DFT results

crystal, space group, functional, remark, formation energy from the elements [eV per atom], measured
Cs4CdZnGe2, "C2/m, No. 12", r²SCAN, -, -0.20, -
ordered Mg0.5Zn0.5Pd, "Pm-3m, No. 221", r²SCAN, -, -0.66, -
Ni2GeS4, "Fd-3m, No. 227", HSE, "doubtful: the run may have ended in a false, metastable or unconverged electronic or spin state", -0.22, -
Be2ZnSe3, Cc, PET-OMAD-S+D3(BJ) (machine-learned potential), -, -0.71, -
BiCuO2, "R-3m, No. 166", HSE, -, -0.79, -
ordered Sc2Te0.5Se2.5, "C2, No. 5", r²SCAN, -, -1.83, -
BaAuP, I-4m2, GGA-PBEsol, -, -0.87, -
MgTiO3, "R-3c, No. 167", SevenNet-l3i5 (machine-learned potential), -, -2.84, "MgTiO3 (geikielite, rhombohedral, R-3): formation enthalpy = -1573 kJ/mol (298 K)"
Ag3BiSe4, "Pc, No. 7", WC, doubtful: it includes the strain energy of another functional's geometry, 0.09, -
IrGe, "Pnma, No. 62", SCAN, doubtful: it includes the strain energy of another functional's geometry, -0.42, formation enthalpy = -66.2 kJ/mol (by direct synthesis calorimetry)
RbReF6, Fm-3m, SevenNet-0 (machine-learned potential), -, -2.37, -
Mg2OsGa3, "R-3m, No. 166", GGA-PBEsol, -, -0.20, -